Simulation summary

α-InCuSe2, +1.5% biaxial strain in the (001) plane by PET-OMat-S+D3(BJ) (machine-learned potential) (remark: without LO-TO splitting) -> top optical phonon 207 cm-1; vs lab value: unstrained InCuSe2 (I-42d): highest zone-centre phonon 212 cm⁻¹ (unpolarised far-infrared reflectivity)
Al2Ga3InN6 [P3m1, no. 156] by PET-OMAD-S (machine-learned potential) (remark: without LO-TO splitting) -> top optical phonon 791 cm-1
TiHfO4 [P-421m, no. 113] by GGA-PBE (remark: without LO-TO splitting) -> top optical phonon 777 cm-1
Sc2CoSiAs4 [P-6m2] by PET-OMat-S (machine-learned potential) (remark: without LO-TO splitting) -> top optical phonon 337 cm-1
InAgAsCl [P3m1, no. 156], -1% biaxial strain in the (0001) plane by PET-MAD-S 1.6 (machine-learned potential) (remark: without LO-TO splitting) -> top optical phonon 240 cm-1
rock-salt HfN [Fm-3m, no. 225] by GGA-PBEsol (remark: without LO-TO splitting) -> top optical phonon 511 cm-1
wurtzite GaAs [P63mc], -2.25% uniaxial strain along [11-20], other dimensions held by GFN1-xTB (tight binding) (remark: without LO-TO splitting) -> top optical phonon 229 cm-1; vs lab value: GaAs (P63mc): highest zone-centre phonon 267 cm⁻¹ (nanostructure, Raman scattering at room temperature)
α-GeTe [R3m, no. 160] by SCAN (remark: without LO-TO splitting) -> top optical phonon 127 cm-1; vs lab value: highest zone-centre phonon 123 cm⁻¹ (Raman)